Simulation summary

r2SCAN gives ScO (Fm-3m) a bulk modulus of 193 GPa.
Experimentally, Co3Sn2S2 (R-3m) has an ordered moment of 0.3 μB (rhombohedral shandite, for Co, earlier transport measurements as cited) and a saturation moment per atom of 0.1243 μB (powder, magnetisation). r2SCAN gives Co3Sn2S2 (R-3m) (remark: the magnetic order is undecided) a site magnetic moment (max.) of 0.44 μB, a J_s of 0.11 T, an absolute spin polarisation at the Fermi level of 100 % and an energy of the lowest non-ferromagnetic order relative to the ferromagnetic state of 4 meV per magnetic atom.
r2SCAN gives a (001) slab of ordered In0.5Al0.5Br2 (Pnna) an ionization potential of 6.79 eV.
r2SCAN gives the (001) surface of TaMo7Ge4Si12 (P4/mmm) a γ_surf of 1.89 J m⁻².
HSE06 gives Rb13Ag2P5 (P-3m1) a computed band gap E_g of 1.41 eV.
Experiment gives FeCr2O4 (spinel, Fd-3m) a saturation moment per atom of 0.12 μB. r2SCAN predicts that tetragonal FeCr2O4 (remark: the magnetic order is undecided) has a magnetic moment per atom of 0.14 μB/atom.
r2SCAN gives the (10-1) surface of Cd4Ta2O9 (P21/c) a γ_surf of 1.15 J m⁻².
r²SCAN+D3 gives PtSbI (Pmmn) a cell volume per atom of 29.5 A^3/atom.